wurtzite InN in P63mc | GFN1-xTB (tight binding) | Hill shear modulus 28.55 GPa | isotropic Young's modulus in the Voigt–Reuss–Hill (VRH) scheme 76.22 GPa | c11 118.8 GPa | c12 57.00 GPa | c13 52.36 GPa | c33 131.1 GPa; vs lab value: C12 104 GPa (wurtzite, 300 K); InN (P63mc): C11 225 GPa (film, grazing-incidence inelastic x-ray scattering), C13 108 GPa (film, grazing-incidence inelastic x-ray scattering), C33 265 GPa (film, grazing-incidence inelastic x-ray scattering)
MgPb2S2Se in Immm | DFT-LDA | CBM effective mass 0.20 m0
AgIn in C2/m, (001) biaxial strain, ε∥ = -3.6%, ε⊥ = 0 | SCAN | density of electronic states g(E) within roughly 0.2 eV on either side of the Fermi level 0.284 states/eV per atom | ⟨vF⟩ 12.71 10⁵ m/s
ScAlN2 in C2/m, -0.8% biaxial strain in the (010) plane | DFT-LDA | V/N 9.5 Å^3/atom
wurtzite MgS | DFT (PBE) | mass per unit volume 2.031 g/cm^3 | average nearest-neighbour interatomic distance 2.463 Å | unit-cell edge length a 4.050 Å | lattice constant c 6.486 Å | ⟨dNN⟩ (Mg site, 4-fold coordination) 2.465 Å; vs lab value: MgS (cubic, Fm-3m): density 2.68 g/cm³ (theoretical density)
MgNiFe4O8 in R3m, -0.8% biaxial strain parallel to (0001) | DFT (r2SCAN) (remark: not the ground state) | max. atomic spin moment ms 4.150 μB | strain energy 1.492 meV atom⁻¹ | avg. in-plane stress (+ = tension) -2.592 GPa
Li2TaAsO6 in P4/m | DFT (PBE) | V/N 10.6 Å^3/atom
HfTiSe2Te2, atomically thin sheet, in-plane strain: -1%, biaxial | PET-MAD-S 1.6 (machine-learned potential) | strain energy 1.889 meV atom⁻¹ | mean normal membrane stress (tension positive) -0.763 N/m
TiSn2GeO8 in Cmm2 | DFT (PBE) | hole effective mass (harmonic mean over directions) 1.606 m0
monoclinic ZrO2 in P21/c | DFT (PBE) | V/N 12.0 Å^3/atom; vs lab value: volume 11.72 Å³/atom (diffraction)
NbZr2O6 in P-3m1 | DFT (PBE) | lowest optical phonon frequency at Γ (imaginary shown as negative) 101.1 cm-1
Sn3Ge2SiN8 in Pm | HSE06@PBE | computed minimum direct band gap 2.029 eV
NbAl in P-6m2 | DFT (PBEsol) | V/N 16.9 Å^3/atom
LiCuPbN2 in P-4m2, at 12 gigapascals | revPBE (remark: doubtful) | density of electronic states g(E) within roughly 0.2 eV on either side of the Fermi level 0.109 states/eV per atom
Eu4Ti3O10 in I4/mmm | PBE+U | max. atomic spin moment ms 6.700 μB
InSc3O6 in Pm | GW (G₀W₀@PBEsol) | computed minimum direct band gap 4.171 eV